Calculated properties

DFT-PBEsol gives LaHO2 (P21/m, no. 11) a mass per unit volume of 5.459 g/cm^3, a mean nearest-neighbour distance of 1.680 Å, an a-axis lattice constant of 4.407 Å, a b lattice parameter of 3.900 Å, a lattice parameter c of 6.368 Å and a β (conventional cell) of 107.2 deg. In the lab, it shows a density of 5360 kg/m³ (monoclinic).

DFT-PBEsol gives NaScTi2O6 (R3) a mass per unit volume of 3.976 g/cm^3, a mean nearest-neighbour distance of 1.927 Å, an a-axis lattice constant of 5.242 Å, a lattice parameter c of 13.67 Å and a mean bond length between the Ti site and its 6 nearest neighbours of 1.982 Å.

DFT-r2SCAN gives MgRh2S4 (Fd-3m, no. 227) a mass per unit volume of 4.609 g/cm^3, a mean nearest-neighbour distance of 2.393 Å, an a-axis lattice constant of 10.11 Å and a mean bond length between the Mg site and its 4 nearest neighbours of 2.456 Å.

DFT-PBEsol gives MnPd2 (Cmcm, no. 63) (remark: not the ground state) a mass per unit volume of 10.27 g/cm^3, a mean nearest-neighbour distance of 2.651 Å, an a-axis lattice constant of 2.829 Å, a b lattice parameter of 13.76 Å, a lattice parameter c of 4.451 Å and a mean bond length between the Pd site and its 12 nearest neighbours of 2.740 Å.

DFT-r2SCAN predicts that Zr5Bi4 (P63/mcm, no. 193) has a mass per unit volume of 9.963 g/cm^3, a mean nearest-neighbour distance of 2.994 Å, an a-axis lattice constant of 9.040 Å, a lattice parameter c of 6.085 Å and an average distance from the Bi site to the atoms in its nearest-neighbour shell of 3.118 Å.

r2SCAN+rVV10 predicts that Sn5Se7 (P-3m1, no. 164) has a mass per unit volume of 6.052 g/cm^3, a mean nearest-neighbour distance of 2.795 Å, an a-axis lattice constant of 4.038 Å, a lattice parameter c of 22.27 Å and an average distance from the Se site to the atoms in its nearest-neighbour shell of 2.870 Å.

DFT-r2SCAN predicts that Ti3Mo (Imma, no. 74) has a mass per unit volume of 6.020 g/cm^3, a mean nearest-neighbour distance of 2.724 Å, an a-axis lattice constant of 6.487 Å, a b lattice parameter of 6.605 Å, a lattice parameter c of 6.168 Å and a min. NN distance for Mo of 2.700 Å.

DFT-r2SCAN predicts that Co2NiIn (P4/mmm, no. 123) has a mass per unit volume of 9.250 g/cm^3, a mean nearest-neighbour distance of 2.538 Å, an a-axis lattice constant of 3.589 Å, a lattice parameter c of 4.060 Å and a mean bond length between the In site and its 12 nearest neighbours of 2.652 Å.

DFT-r2SCAN gives Sn2Te (P63/mmc) a mass per unit volume of 6.712 g/cm^3, a mean nearest-neighbour distance of 3.078 Å, an a-axis lattice constant of 4.202 Å, a lattice parameter c of 11.81 Å and a mean bond length between the Sn site and its 6 nearest neighbours of 3.102 Å.

DFT-r2SCAN predicts that Mg2ZrCu (Cmcm) has a mass per unit volume of 4.426 g/cm^3, a mean nearest-neighbour distance of 2.674 Å, an a-axis lattice constant of 3.441 Å, a b lattice parameter of 10.52 Å, a lattice parameter c of 8.430 Å and a min. NN distance for Cu of 2.665 Å.

DFT-PBEsol predicts that In2Te3 (Fdd2, no. 43) has a mass per unit volume of 6.931 g/cm^3, a mean nearest-neighbour distance of 2.928 Å, an a-axis lattice constant of 13.12 Å, a b lattice parameter of 13.51 Å, a lattice parameter c of 6.620 Å and a mean bond length between the In site and its 6 nearest neighbours of 3.045 Å. When In2Te3 (cubic, F-43m) is measured, the density is 5.75 g/cm³ (298 K).

DFT-r2SCAN gives Pb3GeSi10 (R3m) a mass per unit volume of 4.816 g/cm^3, a mean nearest-neighbour distance of 2.411 Å, an a-axis lattice constant of 4.069 Å, a lattice parameter c of 70.34 Å and a mean bond length between the Pb site and its 4 nearest neighbours of 2.645 Å.

DFT-r2SCAN gives PbGe3O8 (C2/m, no. 12) a mass per unit volume of 7.357 g/cm^3, a mean nearest-neighbour distance of 1.913 Å, an a-axis lattice constant of 8.993 Å, a b lattice parameter of 6.047 Å, a lattice parameter c of 4.592 Å and a β (conventional cell) of 91.31 deg.

DFT-r2SCAN gives TaPt2Al2Ge (I4/mmm, no. 139) a mass per unit volume of 12.66 g/cm^3, a mean nearest-neighbour distance of 2.704 Å, an a-axis lattice constant of 4.019 Å, a lattice parameter c of 22.66 Å and a mean bond length between the Pt site and its 8 nearest neighbours of 2.707 Å.

DFT-r2SCAN gives AlCuF6 (R-3, no. 148) a mass per unit volume of 4.015 g/cm^3, a mean nearest-neighbour distance of 1.818 Å, an a-axis lattice constant of 4.784 Å, a lattice parameter c of 12.80 Å and a mean bond length between the Cu site and its 6 nearest neighbours of 1.890 Å.

DFT-r2SCAN predicts that HfScLiCuSn4 (Pmm2, no. 25) has a mass per unit volume of 7.834 g/cm^3, a mean nearest-neighbour distance of 2.818 Å, an a-axis lattice constant of 4.187 Å, a b lattice parameter of 4.217 Å, a lattice parameter c of 9.231 Å and a mean bond length between the Sc site and its 12 nearest neighbours of 3.125 Å.

DFT-PBEsol gives La2O2Te (I4/mmm, no. 139) a mass per unit volume of 6.725 g/cm^3, a mean nearest-neighbour distance of 2.599 Å, an a-axis lattice constant of 4.082 Å, a lattice parameter c of 12.96 Å and a mean bond length between the La site and its 4 nearest neighbours of 2.363 Å. Measurements on it find a = 4.123, c = 13.096 Å (X-ray diffraction).

DFT-r2SCAN predicts that Co3Si2 (P4/mmm, no. 123) has a mass per unit volume of 7.335 g/cm^3, a mean nearest-neighbour distance of 2.357 Å, an a-axis lattice constant of 2.741 Å, a lattice parameter c of 14.04 Å and a mean bond length between the Si site and its 8 nearest neighbours of 2.370 Å.

DFT-r2SCAN gives Y4PdGa3 (Imm2, no. 44) a mass per unit volume of 5.910 g/cm^3, a mean nearest-neighbour distance of 2.847 Å, an a-axis lattice constant of 3.951 Å, a b lattice parameter of 4.363 Å, a lattice parameter c of 21.88 Å and a mean bond length between the Pd site and its 9 nearest neighbours of 2.979 Å.

DFT-r2SCAN predicts that ordered Ba0.25Ca0.75MgSbH (I4mm, no. 107) has a mass per unit volume of 3.928 g/cm^3, a mean nearest-neighbour distance of 2.627 Å, an a-axis lattice constant of 6.309 Å, a lattice parameter c of 17.97 Å and a mean bond length between the Sb site and its 4 nearest neighbours of 2.859 Å.

DFT-r2SCAN gives A15 Cr3Rh (Pm-3n) (-1% biaxial strain in the (001) plane) a mass per unit volume of 8.986 g/cm^3, a mean nearest-neighbour distance of 2.340 Å, a shortest Rh–neighbor distance in the first coordination shell of 2.547 Å, a d_max from Rh to its first coordination shell of 2.573 Å and a lattice strain perpendicular to the (001) planes of 0.742 %.

DFT-r2SCAN predicts that Pd3Sn (Fm-3m) has a mass per unit volume of 11.26 g/cm^3, a mean nearest-neighbour distance of 2.758 Å, an a-axis lattice constant of 6.368 Å and a mean bond length between the Pd site and its 8 nearest neighbours of 2.758 Å.

DFT-PBEsol gives LiAuH2S2 (Pm, no. 6) (12 GPa) a mass per unit volume of 6.344 g/cm^3, a mean nearest-neighbour distance of 1.728 Å, a shortest Li–neighbor distance in the first coordination shell of 2.443 Å, a d_max from Li to its first coordination shell of 2.751 Å and a volume strain ε_V of -24.54 %.

DFT-PBEsol predicts that β-CoAl has a mass per unit volume of 6.344 g/cm^3, a mean nearest-neighbour distance of 2.444 Å, an a-axis lattice constant of 2.823 Å and a min. NN distance for Co of 2.444 Å. Experimentally, it has a density of 6.14 g/cm³ (B2, from lattice parameters) and a = 2.87 Å (β, cP2).

DFT-r2SCAN gives NbOs3 (Pm-3m, no. 221) a mass per unit volume of 18.49 g/cm^3, a mean nearest-neighbour distance of 2.762 Å, an a-axis lattice constant of 3.906 Å and a mean bond length between the Os site and its 12 nearest neighbours of 2.762 Å.

DFT-r2SCAN gives Cu (Im-3m) a mass per unit volume of 9.171 g/cm^3, a mean nearest-neighbour distance of 2.463 Å, an a-axis lattice constant of 2.844 Å and a min. NN distance for Cu of 2.463 Å. Experiment gives Cu (fcc, Fm-3m) a density of 8.93 g/cm³.

DFT-r2SCAN predicts that Pb5C3Ge2 (P3m1) has a mass per unit volume of 8.533 g/cm^3, a mean nearest-neighbour distance of 2.393 Å, an a-axis lattice constant of 4.000 Å and a lattice parameter c of 17.09 Å.

DFT-PBEsol gives Al2SiO5 (Cmcm) a mass per unit volume of 3.622 g/cm^3, a mean nearest-neighbour distance of 1.782 Å, an a-axis lattice constant of 3.551 Å, a b lattice parameter of 9.206 Å, a lattice parameter c of 9.089 Å and a mean bond length between the Si site and its 6 nearest neighbours of 1.805 Å. Measurements on Al2SiO5 (β) find a density of 3.25 g/cm³.

DFT-HSE06 predicts that Hg4SnTe4Se (Cm, no. 8) has a mass per unit volume of 7.087 g/cm^3, a mean nearest-neighbour distance of 2.792 Å, an a-axis lattice constant of 23.53 Å, a b lattice parameter of 4.557 Å, a lattice parameter c of 6.712 Å and a β (conventional cell) of 100.5 deg.

r2SCAN+D3(BJ) predicts that ordered NbReS3.5Te0.5 (Pm, no. 6) has a mass per unit volume of 6.549 g/cm^3, a mean nearest-neighbour distance of 2.425 Å, an a-axis lattice constant of 5.587 Å, a b lattice parameter of 3.236 Å, a lattice parameter c of 12.77 Å and a β (conventional cell) of 90.16 deg.

rVV10 predicts that C14H8AgP6O2 (P-1, no. 2) (3 GPa) has a mass per unit volume of 2.357 g/cm^3, a mean nearest-neighbour distance of 1.316 Å and a mean bond length between the Ag site and its 4 nearest neighbours of 2.440 Å.

DFT-r2SCAN predicts that La3Zr3Pd8 (R3, no. 146) has a mass per unit volume of 8.820 g/cm^3, a mean nearest-neighbour distance of 2.729 Å, an a-axis lattice constant of 13.18 Å, a lattice parameter c of 5.787 Å and a mean bond length between the Zr site and its 10 nearest neighbours of 3.002 Å.